Simulation summary

hexagonal CaO (burnt lime) (space group P63/mmc) by HSE06 hybrid DFT => computed band gap E_g 5.1 eV [expt.: CaO (Fm-3m): band gap = 6.9 eV (direct, optical)]
orthorhombic PdRhTe3 (space group Cmc21) by HSE06 hybrid DFT => computed band gap E_g 0.0 eV
rhombohedral RbGdS2 (space group R-3m) by HSE06 hybrid DFT => computed band gap E_g 3.2 eV [expt.: RbGdS2 (R-3m): band gap = 3.86 eV (doped, band edge in photoluminescence excitation)]
orthorhombic Y6GaS4 (space group Cmcm) by HSE06 hybrid DFT => computed band gap E_g 0.0 eV
orthorhombic Ga3Al11 (space group Immm) by r2SCAN meta-GGA => computed band gap E_g 0.0 eV
tetragonal BaCa2BiAs (space group P4mm) by HSE06 hybrid DFT => computed band gap E_g 1.8 eV
triclinic Zn9Mn3(PO4)8 (space group P-1) by HSE06 hybrid DFT => computed band gap E_g 4.4 eV
Ca2Ag2In (space group P4/mbm) by r2SCAN meta-GGA => computed band gap E_g 0.0 eV